AgIn3P2Se2 (P-4m2, #115) by r2SCAN+rVV10 (remark: without LO-TO splitting) → ω_max(Γ) 329 1/cm
CoMoTeO6 (P21212, #18) by r2SCAN+U+rVV10 (remark: without LO-TO splitting) → ω_max(Γ) 973 1/cm
Rb2Mn(SO4)2·6H2O (P21/c, #14) by r2SCAN+U (remark: without LO-TO splitting) → ω_max(Γ) 3489 1/cm
rock-salt GaTe (Fm-3m) by r²SCAN (remark: without LO-TO splitting) → ω_max(Γ) 73 1/cm [expt.: GaTe (C2/m): highest zone-centre phonon = 284 cm⁻¹ (Raman scattering)]
UCl3·6H2O (P2/c) by r2SCAN+rVV10 (remark: without LO-TO splitting) → ω_max(Γ) 3608 1/cm
MgCl2·H2O (Pnma, #62) by r2SCAN+rVV10 (remark: without LO-TO splitting) → ω_max(Γ) 3659 1/cm
CsTh2(PO4)3 (C2/c) by r²SCAN (remark: without LO-TO splitting) → ω_max(Γ) 1138 1/cm
Ba3SeS2 (P-3m1, #164) by r2SCAN+rVV10 (remark: without LO-TO splitting) → ω_max(Γ) 234 1/cm
Sr2Mg(BO3)2 (C2/m, #12) by r²SCAN (remark: without LO-TO splitting) → ω_max(Γ) 1271 1/cm
Sr3TaAs3O (Pnma, #62) by r2SCAN+rVV10 (remark: without LO-TO splitting) → ω_max(Γ) 677 1/cm
Ba(O2)3 (C2/c, #15) by r²SCAN (remark: without LO-TO splitting) → ω_max(Γ) 1388 1/cm
NiPS (P213) by r²SCAN (remark: without LO-TO splitting) → ω_max(Γ) 438 1/cm
Ru3Sn7 (Im-3m, #229) by r²SCAN (remark: without LO-TO splitting) → ω_max(Γ) 234 1/cm
Ba3IrO7 (P4/mbm, #127) by r²SCAN (remark: has imaginary modes; without LO-TO splitting) → ω_max(Γ) 733 1/cm
BiMgO3 (Pnma, #62) by r²SCAN (remark: has imaginary modes; without LO-TO splitting) → ω_max(Γ) 526 1/cm
TiV3O8 (Cc, #9) by r2SCAN+U (remark: without LO-TO splitting) → ω_max(Γ) 951 1/cm
C2H3CuN4 (P21/c, #14) by r2SCAN+rVV10 (remark: without LO-TO splitting) → ω_max(Γ) 3559 1/cm
ZnAl2Te2Se2 (P1, #1) by r2SCAN+rVV10 (remark: without LO-TO splitting) → ω_max(Γ) 364 1/cm
Ag5F7 (P-1, #2) by PBEsol+U (remark: has imaginary modes; without LO-TO splitting) → ω_max(Γ) 386 1/cm
β-PrZnPO (R-3m, #166) by r²SCAN (remark: without LO-TO splitting) → ω_max(Γ) 430 1/cm
AlB2-type titanium diboride (P6/mmm, #191) by r²SCAN (remark: without LO-TO splitting) → ω_max(Γ) 892 1/cm
ZnFe(CO3)2 (P-1, #2) by r2SCAN+U (remark: without LO-TO splitting) → ω_max(Γ) 1420 1/cm
TlAgSnF6 (P312) by r²SCAN (remark: has imaginary modes; without LO-TO splitting) → ω_max(Γ) 551 1/cm
Ba3Pt2ZrO9 (P63/mmc, #194) by r²SCAN (remark: without LO-TO splitting) → ω_max(Γ) 810 1/cm
Sr2CaWN4 (Pmn21, #31) by r²SCAN (remark: without LO-TO splitting) → ω_max(Γ) 888 1/cm
BaAgSb (P-6m2, #187) by r2SCAN+rVV10 (remark: without LO-TO splitting) → ω_max(Γ) 150 1/cm
CaSiO3 (Imma) by r²SCAN (remark: without LO-TO splitting) → ω_max(Γ) 916 1/cm
Ta4AlC3 MAX phase by r²SCAN (remark: without LO-TO splitting) → ω_max(Γ) 678 1/cm [expt.: highest zone-centre phonon = 685 cm⁻¹ (α, highest Raman-active mode, E1g, Raman spectroscopy)]
Y6ZrO12 (R-3, #148) by r²SCAN (remark: without LO-TO splitting) → ω_max(Γ) 697 1/cm
CaZnSnF6 (P312, #149) by r²SCAN (remark: has imaginary modes; without LO-TO splitting) → ω_max(Γ) 418 1/cm
Sr6Ru3O14 (P3, #143) by PBEsol+U (remark: without LO-TO splitting) → ω_max(Γ) 795 1/cm
DySCl (P21/c, #14) by r²SCAN (remark: without LO-TO splitting) → ω_max(Γ) 338 1/cm